Calculated properties

inverse perovskite PbBa3O in Pm-3m, no. 221 by revPBE => volume 34.9 Å³ per atom [lab value: volume 32.54 Å³/atom (diffraction)]
In3Cu3VTi in P4mm, no. 99 by GGA-PBEsol => volume 15.9 Å³ per atom
GaAl2N3 in P3m1 by SevenNet-0 (machine-learned potential) => volume 11.0 Å³ per atom
Al6Cu2AgCo in P3m1, no. 156 by SevenNet-l3i5 (machine-learned potential) => volume 15.4 Å³ per atom
15R-SiC in R3m by PET-OMAD-S+D3(BJ) (machine-learned potential) => volume 10.2 Å³ per atom [lab value: SiC (P3m1): volume 10.33 Å³/atom (diffraction)]
Sn3PbSe2Te2 in I4/mmm, +3% biaxial strain in the (001) plane by optB88-vdW => volume 33.6 Å³ per atom
In2Cd3GeO8 in Cm, no. 8, (001) plane strained biaxially by +1.5% by GGA-PBE => volume 14.2 Å³ per atom
δ-VN by r²SCAN => volume 8.7 Å³ per atom [lab value: volume 8.79 Å³/atom (diffraction)]